The (11-20) facet of rhombohedral Ti4C3O [R-3m] (7.6 Å film) was studied in r2SCAN, where its mean nearest-neighbor separation equals 2.044 Å, its slab thickness between the outermost nuclei equals 6.158 Å and its minimum interatomic distance equals 1.977 Å.
Within v2-sregTM, Ga substituting for In (site 1 of 2) in monoclinic In4BSb5 [Cm] (1 in 12) is found to have a density of states N(E) averaged over approximately EF ± 0.4 eV of 0.066 states/eV per atom.
Within PET-MAD-S 1.6 (machine-learned potential), the (0 0 1) facet of cubic Ti3Ga2N [P4132] (8.5 Å film) is found to have a specific surface energy of 2.11 J/m².
Pb8Mg2TeS5Se4 [Amm2] was studied in PBEsol, where its directional harmonic mean hole mass ⟨1/mh*⟩⁻¹ equals 0.233 m0.
The (11-20) facet of rhombohedral Co2PdNi4 [R-3m] (5.0 Å film) was studied in r2SCAN, where its vacuum work function equals 4.37 eV.
Within PBEsol, tetragonal YScNb2O8 [I-4] is found to have a strong optical absorption onset E_onset at 10 μm⁻¹ of 3.980 eV, a reflectivity at 589 nm of 18.42 %, a real part of the complex refractive index at 589 nm of 2.504, an extinction coefficient at 589 nm of 0.000, a real part of the complex refractive index at 193 nm of 2.719 and an extinction coefficient at 193 nm of 1.307.
cubic MgTe [F-43m] was studied in r2SCAN+rVV10, where its volume per atom equals 33.4 Å³/atom. Experimentally, MgTe (P63mc) has a volume of 33.00 Å³/atom (diffraction).
Within PBEsol, a neutral W vacancy in monoclinic LiFeW2O8 [C2/c] (48-atom cell, from the pure elements) (remark: not the ground state) is found to have an E_form of 10.72 eV.
The (11-20) surface of Cu2FeAlO4 [P-3m1] (5.6 Å film) was studied in HSE06, where its electron affinity equals 3.74 eV.
A neutral O vacancy (site 2 of 3) in BaSrAl4O8 [Imm2] (28-atom cell, from the pure elements) was studied in PBEsol, where its E_form equals 5.91 eV.
A neutral Br vacancy in tetragonal RbMnCl2Br [I4/mcm] (30-atom cell) was studied in HSE06 (remark: doubtful: the moment doesn't fit the electron count, so bands are partly filled on this k-mesh), where its theoretical largest gap near EF equals 3.726 eV, its theoretical energy gap between occupied and unoccupied states equals 0.000 eV, its total spin moment per cell equals 0.752 μ_B and its largest atomic spin magnetic moment equals 4.534 μ_B.
ZrTiTaGe2 [Cmmm] was studied in HSE06, where its theoretical band gap Eg equals 0.00 eV.
Within PBEsol, the (1 0 0) facet of monoclinic BiMnSe3 [P21/m] (12.0 Å film) is found to have a density of states N(E) averaged over approximately EF ± 0.2 eV of 0.476 states/eV per atom, a spin polarization around the Fermi energy of -8.67 % and a largest atomic spin magnetic moment of 3.558 μ_B.
The (1 0 0) facet of orthorhombic La2Cu2O5 [Pbam] (5.4 Å film) was studied in HSE06, where its theoretical band gap Eg equals 0.00 eV.
Within r2SCAN, Ga substituting for In in monoclinic Ba3In2P4 [C2/c] (1 in 8) is found to have a ΔE_sub of 0.00 eV.
Within HSE06, hexagonal In3As2Sb [P63mc] is found to have a theoretical energy gap between occupied and unoccupied states of 0.170 eV.
Within AM05, the (0 1 0) facet of orthorhombic Ta3W2Mo [Cmmm] (13.6 Å film) is found to have a density of states N(E) averaged over approximately EF ± 0.2 eV of 0.816 states/eV per atom.
Br substituting for Se in a sheet of Zr2VSe6 (1 in 24) was studied in PBEsol, where its density of states N(E) averaged over approximately EF ± 0.4 eV equals 0.437 states/eV per atom, its spin polarization around the Fermi energy equals 69.10 % and its largest atomic spin magnetic moment equals 1.286 μ_B.
The (1 0 0) facet of monoclinic Pd2Te2SeS [P21] (12.2 Å film) was studied in PBEsol, where its density of states N(E) averaged over approximately EF ± 0.2 eV equals 0.431 states/eV per atom.
Within PBEsol, rhombohedral Mg2Cd3S3Te2 [R3m] is found to have a Voigt–Reuss–Hill shear modulus of 15.20 GPa, a Young's modulus E in the Hill approximation of 41.30 GPa, a c11 of 74.17 GPa, a c12 of 37.05 GPa and a c13 of 33.39 GPa.
tetragonal ordered ZnSe0.5Te0.5 [I-42d] was studied in WC, where its average electron effective mass equals 0.08 m0.
A (100) film of MgPt2In (about 8 Å thick ({110} on the underlying tetragonal axes), with Cd for the outermost In) was studied in HSE06, where its theoretical band gap Eg equals 0.00 eV.
Within r2SCAN+rVV10, the (10-10) facet of rhombohedral Rb2CdSnCl6 [R-3] (6.6 Å film) is found to have a theoretical band gap Eg of 2.94 eV.
Within PET-OMAD-S (machine-learned potential), monoclinic Cu2ZrTe3 [C2/m] is found to have a ΔHf of -0.49 eV per atom.